Task: estimate the DFT (PBEsol) result for PtZrGe₂ (Pmn2₁).
Answer: unit-cell edge length a 4.074 angstrom, b-axis lattice constant 6.153 angstrom, lattice parameter c 5.540 angstrom, density 10.32 g/cm^3, mean nearest-neighbour distance 2.585 angstrom and shortest interatomic distance d_min 2.528 angstrom

Q: What does r2SCAN+D3(BJ) give for InTeI (P2₁/c)?
A: The unit-cell edge length a is 7.693 angstrom, the b-axis lattice constant is 8.124 angstrom, the lattice parameter c is 7.718 angstrom, the density is 5.600 g/cm^3, the mean nearest-neighbour distance is 2.893 angstrom and the conventional unit-cell parameter β is 114.8 degrees.
As measured, it has a = 8.076, b = 7.731, c = 8.407 Å (on the paper's own axes) and a density of 5.07 g/cm³ (monoclinic, experimental density, not X-ray).

Task: estimate the DFT (PBE) result for Fe substituting for Ti in Ba2SnTiO6 (Fm-3m) (1 in 4).
Answer: unit-cell edge length a 8.185 angstrom, avg. dopant–NN distance (6 neighbors) 1.982 angstrom and per-atom volume change ΔV/V_0 -0.284 %

Q: What does DFT (PBEsol) give for L10 FeNi?
A: The unit-cell edge length a is 2.471 angstrom, the lattice parameter c is 3.523 angstrom, the density is 8.839 g/cm^3, the mean nearest-neighbour distance is 2.471 angstrom and the shortest interatomic distance d_min is 2.471 angstrom.
In experiments on it, a = 2.533, c = 3.582 Å (tetrataenite, tetraauricupride type, primitive tetragonal cell, Z=1). In experiments on FeNi (tetrataenite, P4/mmm), the density is 8.28 g/cm³.